DFT results

Within MACE-MPA-0+D3(BJ) (machine-learned potential), FeSi-type RuGe (-0.75% isotropic strain within the (001) plane) (remark: without LO-TO splitting) is found to have a highest zone-center phonon of 294 cm⁻¹.
Within PBE, rhombohedral Mg1 Se1 Sr1 Te1 (space group R3m) is found to have a formation energy of -1.40 eV per atom.
Within r2SCAN, triclinic B3 Ga4 Ni3 O15 (space group P1) is found to have a largest spin moment on one atom of 1.810 μB.
Hf2NbC2N (space group I4mm) was studied in AM05, where its density of states within about 0.2 eV of the Fermi level equals 0.292 states/eV per atom.
Within PBE, monoclinic manganese iron aluminum antimonide MnFeAlSb (space group P2_1) (-3% [001] uniaxial strain) is found to have a lattice constant a of 4.916 Å, a lattice constant b of 4.977 Å, a lattice constant c of 4.765 Å, a density of 7.394 g/cm³, a mean distance to the nearest neighbour of 2.506 Å and a shortest distance from Al to its first shell of neighbours of 2.466 Å.
Within RPBE, monoclinic tantalum nickel silicide Ta3NiSi4 (space group Pm) is found to have a volume of 15.0 Å³ per atom.
Within r2SCAN, InBAs2 (space group R3m) is found to have a density of 5.498 g/cm³, a mean distance to the nearest neighbour of 2.231 Å, a lattice constant a of 3.840 Å, a lattice constant c of 19.55 Å and a mean distance from the As site to its first shell of neighbours of 2.241 Å.
Within PET-MAD-S 1.6 (machine-learned potential), tetragonal titanium gold copper silicide Ti2AuCuSi4 (space group P-4m2) is found to have a volume of 14.4 Å³ per atom.
sellaite (MgF2) (+1% isotropic strain within the (001) plane) was studied in PET-MAD-S 1.6+D3(BJ) (machine-learned potential), where its volume equals 10.8 Å³ per atom. As measured, unstrained MgF2 (P42/mnm) has a volume of 10.73 Å³/atom (diffraction).
Within r2SCAN+rVV10, a 2D form of S1 Se5 Sn3 (remark: doubtful) is found to have an ionization energy of 6.34 eV.
rhombohedral ordered Ge0.125Si0.875 (space group R3m) was studied in r2SCAN, where its lowest optical phonon at the zone centre (negative if imaginary) equals 82.56 cm⁻¹.
Al2AsSb (space group P3m1) (-1% biaxial strain in the (0001) plane) was studied in PET-OMAD-S (machine-learned potential), where its energy relative to the unstrained cell equals 1.917 meV/atom and its mean in-plane stress, positive in tension equals -1.219 GPa.
A 2D form of hafnium molybdenum sulfide HfMoS4 (+2.25% equibiaxial in-plane strain) was studied in PBEsol, where its mean distance to the nearest neighbour equals 2.452 Å, its height between the outermost atoms equals 3.109 Å, its shortest distance from S to its first shell of neighbours equals 2.426 Å and its longest distance from S to its first shell of neighbours equals 2.594 Å.
orthorhombic Ge2 O6 Sc1 Ta1 (space group Amm2) was studied in MACE-MPA-0 (machine-learned potential), where its volume equals 13.9 Å³ per atom.
cubic scandium lead tantalum selenide ScPb2TaSe6 (space group Fm-3m) was studied in PBEsol, where its density equals 7.130 g/cm³, its mean distance to the nearest neighbour equals 2.722 Å, its lattice constant a equals 10.12 Å and its mean distance from the Se site to its 2 nearest neighbours equals 2.531 Å.
Within HSE06, orthorhombic yttrium tantalum oxide YTaO4 (space group Cmmm) is found to have a calculated smallest direct gap of 4.193 eV. When YTaO4 (C2/c) is measured, the optical gap is 5.0 eV (single crystal, absorption edge from Tauc plots of polarized transmittance).
Within GFN1-xTB (tight binding), B1 InN (under uniaxial strain of +1.5% in the [001] direction, other dimensions fixed) is found to have an energy relative to the unstrained cell of 3.019 meV/atom and a uniaxial stress, positive in tension of 4.081 GPa.
Within HSE06@PBE, LiI (space group Fm-3m) is found to have a calculated band gap of 5.23 eV. When it is measured, the band gap is 6.0 eV.
A 2D form of titanium vanadium oxide TiVO4 (in-plane uniaxial ε = +1.5%, ⊥ shortest lattice translation) was studied in WC, where its work function equals 6.25 eV.
Within PBE, orthorhombic Co1 Ge1 Pt1 Si1 (space group Pmc2_1) is found to have a lattice constant a of 3.476 Å, a lattice constant b of 6.131 Å, a lattice constant c of 5.373 Å, a density of 10.29 g/cm³, a mean distance to the nearest neighbour of 2.334 Å and a shortest distance from Ge to its first shell of neighbours of 2.354 Å.
Within PBEsol, monoclinic Cd1 O6 Si2 Zn1 (space group Cm) (+1.5% (010) biaxial strain, out-of-plane dimension fixed) is found to have an electron effective mass of 0.28 electron masses.
Within PBE+D4, rhombohedral Al1 As3 Ga4 P2 (space group R3m) (-2.25% isotropic strain within the (0001) plane) is found to have a calculated band gap of 1.02 eV.
Within PBEsol, a 2D form of Ge1 Se1 (in-plane uniaxial ε = -0.8%, ⊥ shortest lattice translation) (remark: doubtful) is found to have a hole mass (harmonic mean over directions) of 1.583 m_e.
Within GFN1-xTB (tight binding), Ge5Sn (space group I-4m2) is found to have a volume of 25.5 Å³ per atom.
monoclinic tantalum bromide Ta2Br (space group C2/m) was studied in PBEsol, where its transverse speed of sound in a polycrystal equals 2.124 km/s and its elastic Debye temperature equals 266.4 K.
Zn2PbGeO6 (space group R3) (on the lattice of Zn2SnGeO6) was studied in LDA, where its calculated band gap equals 0.41 eV.
MgZn4O5 (space group R-3m) was studied in rigid-ion Morse (force field), where its bulk modulus equals 186 GPa.
Within PBE, tetragonal ordered Sn0.5Ge0.5 (space group I-4m2) (remark: doubtful: it includes the strain energy of another functional's geometry) is found to have a formation energy of 0.18 eV per atom.
Within PBEsol, BaSrZrTiO6 (space group P42/m) (remark: doubtful) is found to have a hole mass (harmonic mean over directions) of 1.243 m_e.
wurtzite GaN (space group P6_3mc) was studied in PBE, where its volume equals 11.9 Å³ per atom. As measured, GaN (P63mc) has a volume of 11.52 Å³/atom (diffraction).
tetragonal chromium zirconium hafnium nitride CrZrHfN3 (space group I4mm) (lattice fixed to that of CrTiHfN3) was studied in BLYP, where its density of states within about 0.2 eV of the Fermi level equals 0.353 states/eV per atom, its spin polarisation near the Fermi level equals 5.23 % and its largest spin moment on one atom equals 2.457 μB.
Within PBEsol, a 2D form of Hf1 Se1 Te1 is found to have a density of states within about 0.2 eV of the Fermi level of 0.242 states/eV per atom.